DFT results

Fe3Ge (Pm-3m)
functional: r²SCAN
max. atomic moment: 2.73 μ_B
net magnetization: 1.85 T
magnitude of the spin polarisation of the Fermi-level density of states: 19 %
energy gain of the FM state over the most stable alternative spin configuration: 157 meV per magnetic atom
measured: ordered moment 2.2 μB (for Fe, by magnetisation measurements), saturation moment per atom 1.65 μB (cubic L1_2 (ε1), 0 K)

monoclinic YbSbSe3 (P21/c)
functional: r2SCAN+D4
remark: the magnetic order is undecided
max. atomic moment: 0.31 μ_B
net magnetization: 0.00 T
magnitude of the spin polarisation of the Fermi-level density of states: 0.00 %
energy gain of the FM state over the most stable alternative spin configuration: -0.5 meV per magnetic atom

GdAl (Pbcm)
functional: r²SCAN
remark: the magnetic order is undecided
max. atomic moment: 7.34 μ_B
net magnetization: 1.85 T
magnitude of the spin polarisation of the Fermi-level density of states: 32 %
energy gain of the FM state over the most stable alternative spin configuration: 3 meV per magnetic atom

rhombohedral Ga15MnAs15Te (R3m)
functional: r²SCAN
max. atomic moment: 4.11 μ_B
net magnetization: 0.00 T
energy gain of the FM state over the most stable alternative spin configuration: -2 meV per magnetic atom